Computed values

Within PBE+D3(BJ), SnHfSe$_{4}$ (#164) (at 6 GPa) is found to have a mean atomic volume of 22.1 Å³/atom.

AuAgS (#63) was studied in optB88-vdW (remark: doubtful: it relaxed to a cell whose proportions differ from the given one's by over 8%), where its mean atomic volume equals 19.9 Å³/atom.

IrPtCu9Al (Imm2) (-3% biaxial strain in the (001) plane) was studied in MACE-MPA-0 (machine-learned potential), where its mean atomic volume equals 12.5 Å³/atom.

TiS$_{2}$ (#164) was studied in GFN1-xTB (tight binding) (remark: doubtful: it relaxed to a cell whose proportions differ from the given one's by over 8%), where its mean atomic volume equals 17.3 Å³/atom. In experiments on it, the volume is 18.96 Å³/atom (diffraction).